Simulation summary

Ga3ScO6 (R3)
functional: r2SCAN+D3(BJ)
cell volume per atom: 10.1 Å³ per atom

NiMnSb (I-4m2)
functional: vdW-DF-cx
remark: not the ground state
net spin moment: 0.00 μB per atom
observed: NiMnSb (F-43m): saturation moment per atom 1.34 μB (polycrystal, 5 K, SQUID magnetometry)

titanium dioxide (P42/mnm, #136), on the lattice of SnO2
functional: MACE-MPA-0 (machine-learned potential)
Voigt–Reuss–Hill shear modulus: 63.96 GPa
E_VRH: 153.5 GPa
elastic stiffness coefficient c11: 123.9 GPa
elastic stiffness coefficient c12: 25.19 GPa
elastic stiffness coefficient c13: 82.04 GPa
elastic stiffness coefficient c33: 240.8 GPa
observed: unstrained TiO2 (P42/mnm): Young's modulus 273 GPa (density 4200 kg/m3, read from graph), C33 480 GPa; unstrained TiO2 (rutile, P42/mnm): shear modulus 111 GPa, C11 280 GPa (single crystal), C12 177.96 GPa (single crystal, 298 K), C13 146 GPa (298 K)

RuBiFe2O6 (R3, #146)
functional: PBEsol
remark: doubtful
cell volume per atom: 11.3 Å³ per atom

WMo3S8 (Pmm2), +2.4% biaxial strain in the (001) plane
functional: GFN1-xTB (tight binding)
remark: doubtful: it relaxed to a cell whose proportions differ from the given one's by over 8%
electron effective mass: 0.82 m_0

Ga2AlAs2Sb (I-4m2, #119), +1% biaxial strain in the (001) plane, other dimensions held
functional: PBEsol
calculated direct gap Eg,dir: 0.177 eV

TiMoGe2 (P-6m2, #187), +2.4% biaxial strain in the (0001) plane, other dimensions held
functional: r²SCAN
density of states N(E) averaged over approximately EF ± 0.2 eV: 0.627 states/eV per atom
average electron speed at the Fermi level: 3.703 10⁵ m/s
ΔE vs. the undeformed cell: 14.75 meV atom⁻¹
direction-averaged in-plane stress σip (positive for tension): 6.038 GPa

CdSn3Cu2O6 (P4mm, #99)
functional: rev-vdW-DF2
density of states N(E) averaged over approximately EF ± 0.4 eV: 0.253 states/eV per atom
spin polarisation of the electronic states near the Fermi level: -2.39 %

CuNiTi2F11 (C2/m)
functional: PBE+U
net spin moment: 0.13 μB per atom

PbCdSeTe (R3m, #160)
functional: r²SCAN
harmonic mean of the directional hole effective masses: 0.475 m_0

NbSi5C3Ge3 (P3m1, #156)
functional: PBE
remark: doubtful: it includes the strain energy of another functional's geometry
formation energy from the elements: 0.17 eV per atom

ZnGePSb (I212121, #24), on the lattice of ZnSnPSb
functional: PBEsol
mean distance to the closest neighbouring atom: 2.526 Å
mean bond length between the Ge site and its 4 nearest neighbours: 2.581 Å